Computed values

AgFeMnO4 [P2/c] by r2SCANh => E_f -1.5 eV/atom
Cs2HSb [Cmcm] by r2SCAN+rVV10 => E_f -0.5 eV/atom
O2W [C2/c] by r2SCAN+U => E_f -1.8 eV/atom [lab value: O2W (P21/c): formation enthalpy -589.6 kJ/mol, or -2.037 eV/atom (298 K, Kubaschewski thermochemical tables)]
alpha-PbO2 [Pbcn] by DFT (r2SCAN) => E_f -1.0 eV/atom [lab value: formation enthalpy -265.95 kJ/mol, or -0.9188 eV/atom (α (columbite type))]
BaCu2N3Nb [Cmc21], no spin by DFT (r2SCAN) => E_f -0.6 eV/atom
BiCoGaO6 [P312] by r2SCAN+U+rVV10 => E_f -1.3 eV/atom
N3Sc2V [P-3m1] by DFT (r2SCAN) => E_f -1.9 eV/atom
O3W [R3c] by r2SCAN+rVV10 => E_f -2.3 eV/atom [lab value: O3W (P21/c): formation enthalpy -201.45 kcal/mol (298 K, yellow form)]
NbO3Sc [Cmc21] by DFT (r2SCAN) => E_f -3.2 eV/atom
BiF7Ru [C2/m] by r2SCAN+rVV10 => E_f -2.2 eV/atom
Se3Y2 [Immm], no spin by r2SCAN+rVV10 => E_f -2.2 eV/atom
In2NbScV4 [P4/mmm] by DFT (r2SCAN) => E_f -0.1 eV/atom